Calculated properties

We ran MS1 on In2GaN3 (space group Cc) and found that its calculated largest gap near E_F is 0.402 eV and its calculated energy gap between occupied and unoccupied states is 0.402 eV. When Ag substituting for Si in Zn2SiO4 (space group I-42d) (1 in 8) is calculated with HISS (remark: doubtful), the calculated largest gap near E_F is 2.685 eV. In experiments on undoped Zn2SiO4 (willemite, R-3), the band gap is 5.4 eV. When Cl_Br in InSb2O4Br (space group P4/mmm) (substituted fraction x = 1/4) is calculated with PBEsol, the calculated largest gap near E_F is 0.821 eV and the calculated energy gap between occupied and unoccupied states is 0.821 eV. When Ga_Ge in wurtzite-derived magnesium germanium nitride (substituted fraction x = 1/8) is calculated with HSE06, the calculated largest gap near E_F is 3.048 eV, the calculated energy gap between occupied and unoccupied states is 0.877 eV, the cell spin magnetic moment is 1 μ_B and the maximum site-projected spin moment is 0.497 μ_B. In experiments on MgGeN2 (Pna21), the band gap is 4.28 eV (film, optical transmittance). We ran r2SCAN on Si_P in ordered InP0.25As0.75 (space group Pm) (substituted fraction x = 1/4) and found that its calculated largest gap near E_F is 0.353 eV and its calculated energy gap between occupied and unoccupied states is 0.000 eV. When Al_Hg (site 1 of 2) in Hg3ZrSe2Br6 (space group P2_1/c) (doped with 8.33% aluminum) is calculated with r2SCAN (remark: doubtful: a missing or small moment may come from starting with too little spin, or none), the calculated largest gap near E_F is 2.086 eV and the calculated energy gap between occupied and unoccupied states is 0.000 eV. When MgPtO3 (space group R3c) is calculated with DD-RSH-CAM, the calculated largest gap near E_F is 3.167 eV and the calculated energy gap between occupied and unoccupied states is 3.167 eV. When neutral V_Se in cobalt phosphoselenide (space group P2_13) (periodic cell with 48 atoms) is calculated with DD-r²SCANH, the calculated largest gap near E_F is 0.776 eV and the calculated energy gap between occupied and unoccupied states is 0.776 eV. When S_Po in FrLiZnPo2 (space group I-4m2) (substituted fraction x = 1/10) is calculated with CAM-B3LYP, the calculated largest gap near E_F is 3.565 eV and the calculated energy gap between occupied and unoccupied states is 3.565 eV. When K_Y in M-yttrium tantalate (substituted fraction x = 1/8) is calculated with HSE06, the calculated largest gap near E_F is 3.088 eV, the calculated energy gap between occupied and unoccupied states is 2.218 eV, the cell spin magnetic moment is 2 μ_B and the maximum site-projected spin moment is 0.702 μ_B. Measurements on undoped YTaO4 (C2/c) find an optical gap of 5.0 eV (single crystal, absorption edge from Tauc plots of polarized transmittance). We ran HSE06 on Ga4GeSb2Se (space group I-42m) and found that its calculated largest gap near E_F is 0.758 eV and its calculated energy gap between occupied and unoccupied states is 0.758 eV. When neutral V_Te (next to 2 Be and 2 Zn) in BeZn6S4Te3 (space group Cm) (periodic cell with 28 atoms) is calculated with PBE0-1/3, the calculated largest gap near E_F is 2.898 eV and the calculated energy gap between occupied and unoccupied states is 2.898 eV.